PBEsol run on MgTi4O8 (space group R-3m), -1.6% biaxial strain in the (0001) plane finished: volume = 10.9 Å³ per atom
WC run on ordered Sn0.2Si0.8 (space group No. 8), (010) biaxial strain, ε = +0.5% finished: volume = 23.0 Å³ per atom
PBE run on TiNb2CN2 (space group No. 107) finished: volume = 10.6 Å³ per atom
MEAM (force field) run on Co3NiAl4 (space group R3), -0.5% uniaxial strain along [11-20] finished: volume = 12.3 Å³ per atom
rev-vdW-DF2 run on ordered Hf0.8Zr0.2Se2 (space group No. 164) finished: volume = 25.2 Å³ per atom
PET-MAD-S 1.6 (machine-learned potential) run on Pb2Pd3Ge (space group No. 166) finished: volume = 19.1 Å³ per atom
PBE run on NbWSi4 (space group No. 38), (010) biaxial strain, ε = +1.2% finished: volume = 14.7 Å³ per atom
PBE run on Pb3Sn3STe5 (space group Pmmm), +0.75% uniaxial strain along [001] finished: volume = 33.0 Å³ per atom
r²SCAN run on ZnInAlO4 (space group No. 74), -3% strain applied along the [010] axis finished: volume = 10.9 Å³ per atom
PBEsol run on MgZnSiO4 (space group No. 74), (001) biaxial strain, ε = -1.6% finished: volume = 9.7 Å³ per atom
PBE run on ErCoSi (space group No. 62) finished: volume = 16.3 Å³ per atom
MS2 run on w-BN (space group P63mc) finished: volume = 5.9 Å³ per atom [measured: BN (F-43m): volume 5.91 Å³/atom (diffraction)]
LAK run on ordered Sn0.75Si0.25C (space group No. 215), (001) biaxial strain, ε = +1.6% finished: volume = 15.1 Å³ per atom
PBE+D3(BJ) run on HfSn3S3Se5 (space group No. 6), (001) biaxial strain, ε = -2.25% finished: volume = 23.7 Å³ per atom
MACE-MPA-0 (machine-learned potential) run on Li2SrTa2Se7 (space group No. 139) finished: volume = 23.4 Å³ per atom
EAM (force field) run on TiAl3 (space group No. 12) finished: volume = 16.4 Å³ per atom
Stillinger-Weber (force field) run on HgZn4S5 (space group R3m) finished: volume = 20.8 Å³ per atom
PET-OMAD-S (machine-learned potential) run on PbBi2SnO6 (space group No. 155) finished: volume = 16.6 Å³ per atom
SevenNet-l3i5 (machine-learned potential) run on CsRbSr2I6 (space group P4/mmm), at 4 GPa finished: volume = 44.6 Å³ per atom
PBE+D3(BJ) run on ordered W0.5Mo0.5Se0.25Te1.75 (space group No. 6), (001) biaxial strain, ε = +2% finished: volume = 24.4 Å³ per atom
CHGNet 0.3.0 (machine-learned potential) run on Li2NbBiSe6 (space group R-3), at 3 GPa finished: volume = 22.8 Å³ per atom
r²SCAN run on Ti2HfCN2 (space group No. 139), -3% strain applied along the [001] axis finished: volume = 10.4 Å³ per atom
PET-OMAD-S (machine-learned potential) run on AgCl (space group F-43m), +2% uniaxial strain along [110] finished: volume = 25.5 Å³ per atom [measured: unstrained AgCl (Fm-3m): volume 21.33 Å³/atom (diffraction)]
r²SCAN run on IrCo2Si6 (space group No. 164) finished: volume = 13.4 Å³ per atom